| Compound | Space group | Case | experiment | Theory | Remark | Result |
|---|---|---|---|---|---|---|
| Tl₄Bi₃Sb | I4/mmm, tetragonal | - | - | HSE06 hybrid DFT | - | calculated band gap 0.00 eV |
| PtNi₄ | I4/m, tetragonal | +0.8% biaxial strain in the (001) plane | - | DFT-LDA | - | net magnetic moment 0.56 μB/atom |
| CoSn | Pm-3m, cubic | - | - | r2SCAN-L | - | net magnetic moment 0.46 μB/atom |
| ordered GaSb₀.₂₅As₀.₇₅ | P6₃mc, hexagonal | - | GaSb0.25As0.75 (alloy, F-43m): band gap 1.08 eV (film, 300 K, photoemission) | GW (G₀W₀@r2SCAN) | - | calculated band gap 0.98 eV |
| Ag₂MgSnSTe₃ | Cc, monoclinic | on the lattice of Ag2CdSnSTe3 | - | r2SCAN meta-GGA | - | calculated smallest direct gap 0.340 eV |
| Lu₂SSe₂ | Immm, orthorhombic | -1% uniaxial strain along [001] | - | SCAN | - | calculated smallest direct gap 1.812 eV |
| NaIn2Br3 | C2/c | C2 order with 56% unlike pairs | - | SevenNet-l3i5 (machine-learned potential) | - | shear modulus (Hill average) 5.07 GPa; Young's modulus (Hill average) 13.36 GPa; highest zone-centre vibration of the computed cell 116.4 cm⁻¹; energy relative to the Immm order 3.342 meV/atom; Poisson's ratio (Hill average) 0.317; longitudinal speed of sound in a polycrystal 2.216 km/s |
| TiRuSi | Pnma, orthorhombic | -2% uniaxial strain along [010] | - | HSE12s | - | calculated band gap 0.00 eV |
| Pt₂CoNi₉ | P4/mmm, tetragonal | - | - | r2SCAN meta-GGA | - | density of states within about 0.4 eV of the Fermi level 1.104 states/eV per atom; spin polarisation near the Fermi level -71.68 %; largest spin moment on one atom 2.049 μB |
| TiNiPt₂AlGa | Pmm2, orthorhombic | Pmm2 order with 100% unlike pairs | - | r2SCAN+rVV10 | - | density of states within about 0.4 eV of the Fermi level 0.619 states/eV per atom |
| bcc Sn | - | at 1.5 GPa | Sn (Fd-3m) at ambient pressure: band gap 0 eV (at an unstated temperature) | HSE03 | - | calculated band gap 0.00 eV |
| MgZnSe2 | Pmn21 | - | - | SG4 | - | volume 24.2 Å³/atom |
| ordered Hf₀.₈Zr₀.₂Co | P4/mmm, tetragonal | - | - | GGA-PBEsol | - | formation energy -0.39 eV/atom |
| HfV₂C₂ | Immm, orthorhombic | - | - | r2SCAN+rVV10 | - | density of states within about 0.2 eV of the Fermi level 0.335 states/eV per atom |
| Co₃PdNi₂ | P2/m, monoclinic | - | - | HSE06 hybrid DFT | - | formation energy -0.23 eV/atom |
| ScWN3 | C2/m | - | - | MACE-MPA-0 (machine-learned potential) | doubtful: it relaxed to a cell whose proportions differ from the given one's by over 8% | volume 13.3 Å³/atom |